Computed values

* Mg<sub>3</sub>Zn<sub>5</sub>S<sub>4</sub>Se<sub>4</sub> [Pm], +1.5% uniaxial strain along [010], other dimensions held: PBEsol theoretical minimum vertical band gap 1.778 eV
* rhombohedral AlTiBi$_2$O$_6$ [R3]: RPBE density of states N(E) averaged over approximately E<sub>F</sub> ± 0.2 eV 0.325 states/eV per atom
* cubic CsPbBr<sub>3</sub>, +1.6% uniaxial strain along [111], other dimensions held: PBE hole effective mass m<sub>h</sub>* harmonically averaged over directions 0.190 m_0, strain-induced change in total energy 0.799 meV/atom, uniaxial stress (tension positive) 0.374 GPa [measured: unstrained CsPbBr3 (Pnma): hole mass = 0.24 m_e (single crystal, angle-resolved photoelectron spectroscopy)]
* beta-Ge<sub>3</sub>N<sub>4</sub> [P6<sub>3</sub>/m], -3% biaxial strain in the (0001) plane: PBEsol volume per atom 12.0 Å3/atom
* MgCd3Zn2S6 [P3m1], +2% biaxial strain in the (0001) plane: PBE length of lattice vector a 4.125 angstrom, c 19.67 angstrom, mass per unit volume 3.923 g/cm^3, mean NN distance 2.452 angstrom, shortest Zn–X distance (X in the first shell) 2.354 angstrom, largest Zn–ligand distance in the first coordination shell 2.473 angstrom
* Rb<sub>4</sub>Au<sub>7</sub>Sn<sub>2</sub> [R-3m]: PBEsol density of states N(E) averaged over approximately E<sub>F</sub> ± 0.4 eV 0.252 states/eV per atom
* V<sub>2</sub>W<sub>2</sub>SSe<sub>7</sub> [P3m1], on the lattice of Nb2W2SSe7: PBE+D3(BJ) mean NN distance 2.501 angstrom, ⟨d⟩ from the V site to its 6 NNs 2.492 angstrom
* LaZrNO<sub>2</sub> [Pmma]: mBJ electron band mass 1.66 m_0